Calculated properties

Task: estimate the r2SCAN result for MnIr2 (Cmcm).
Answer: V/N 13.8 Å³ per atom

Task: estimate the r2SCAN+rVV10 result for 1T-tantalum disulphide.
Answer: V/N 19.5 Å³ per atom
In the lab, TaS2 (Fmm2) shows a volume of 35.06 Å³/atom (diffraction).

Task: estimate the r2SCAN result for orthorhombic Al3 Ir1 Tc1 (Cmcm, no. 63).
Answer: V/N 13.8 Å³ per atom

Q: What does r2SCANh give for triclinic Ca23 Hf1 O48 Po1 W7 (P-1, no. 2)?
A: The V/N is 12.9 Å³ per atom.

Q: What does HSE06 give for AgTaWO6 (R3)?
A: The V/N is 12.9 Å³ per atom.

Task: estimate the r2SCAN result for Pt5Si9 (P63/mmc).
Answer: V/N 16.0 Å³ per atom

Task: estimate the r2SCAN+rVV10 result for tetragonal Ge1 La2 Sb1 (P42/mmc, no. 131).
Answer: V/N 32.5 Å³ per atom

Task: estimate the HSE06 result for LiGaGe2N4 (I-4).
Answer: V/N 10.9 Å³ per atom